1. TaMo (Cmmm): PET-OMAD-S (machine-learned potential) V/N 16.4 Å3/atom
2. Zn₄Sn₃GeN₈ (P1), pressurized to 10 GPa: HSE06 V/N 12.2 Å3/atom
3. LaCoSi₃ (Fmm2): HSE06 V/N 16.5 Å3/atom
4. YNi2Si2 (I4/mmm), +2% biaxial strain in the (110) plane: PBEsol V/N 14.9 Å3/atom [expt.: unstrained YNi2Si2 (I4/mmm): volume 14.97 Å³/atom (diffraction)]
5. zinc-blende GaAs (F4̄3m), ε_[111] = +1.2%, uniaxial: Tersoff (force field) V/N 22.7 Å3/atom [expt.: unstrained GaAs (F-43m): volume 22.59 Å³/atom (diffraction)]
6. Rb₂TlI₃ (Immm): PBEsol V/N 45.8 Å3/atom
7. CsH₂PO₃S (Cm): r2SCAN V/N 16.8 Å3/atom
8. CrNb₂CN₂ (Immm), under biaxial strain of -3% in the (010) plane: PET-OMat-S (machine-learned potential) V/N 10.1 Å3/atom